Formula, Symmetry, System, Method, Result, lab value
Ge2GaSbTe5, #160, -, rev-vdW-DF2, lowest optical phonon at the zone centre (negative if imaginary) 19.28 cm⁻¹, -
Rb2Cr4O9, #84, -, r²SCAN, net magnetic moment 0.53 μB per atom, -
CuGaO2, Pna21, -1% biaxial strain in the (100) plane, GGA-PBEsol, lattice constant a 5.406 Å; lattice constant b 6.381 Å; lattice constant c 5.369 Å; density 5.927 g/cm³; mean distance to the nearest neighbour 1.873 Å; shortest distance from O to its first shell of neighbours 1.851 Å, "CuGaO2 (Pna21): a = 5.46, b = 6.61, c = 5.274 Å (293 K, diffraction, on the paper's own axes); unstrained CuGaO2 (R-3m): density 6.034 g/cm³ (X-ray)"
ZnTe, #181, -, GGA-PBE, density 6.016 g/cm³; mean distance to the nearest neighbour 2.715 Å; lattice constant a 4.346 Å; lattice constant c 9.767 Å; shortest distance from Zn to another atom 2.715 Å, ZnTe (F-43m): density 5.636 g/cm³ (300 K)
TiHfCN, #123, under biaxial strain of +1% in the (001) plane, r²SCAN, "density of states within about 0.2 eV of the Fermi level 0.299 states/eV per atom; mean Fermi velocity 6.710 10⁵ m/s; energy relative to the unstrained cell 4.022 meV/atom; mean in-plane stress, positive in tension 5.699 GPa", -
Mg3ZnO4, Pm-3m, -0.5% uniaxial strain along [110], GGA-PBE, lowest optical phonon at the zone centre (negative if imaginary) 176.6 cm⁻¹; mean electronic relative permittivity 3.719; long-wavelength refractive index (mean over directions) 1.928, -
SnZnS2, #8, -, r2SCAN+rVV10, mean electron effective mass 0.27 electron masses, -
PbGeCSi, #6, -, GGA-PBEsol, shortest distance from Ge to its first shell of neighbours 2.369 Å; longest distance from Ge to its first shell of neighbours 2.497 Å, -
Sc2PbHfO6, #31, -, GGA-PBE, volume 12.7 Å³ per atom, -
Zr2VWSe8, -, "isolated sheet, with the lattice vectors of Zr2VWS8", r²SCAN, work function 5.22 eV, -
ordered Ga0.25Al0.75N, #115, under biaxial strain of -3.6% in the (110) plane, PBEsol+D3(BJ), calculated band gap 2.91 eV, "Ga0.25Al0.75N (alloy, P63mc): band gap 5.2 eV (film, doped, 295 K, photoluminescence)"
Au2PbS3, #9, -, GGA-PBE, volume 35.1 Å³ per atom, -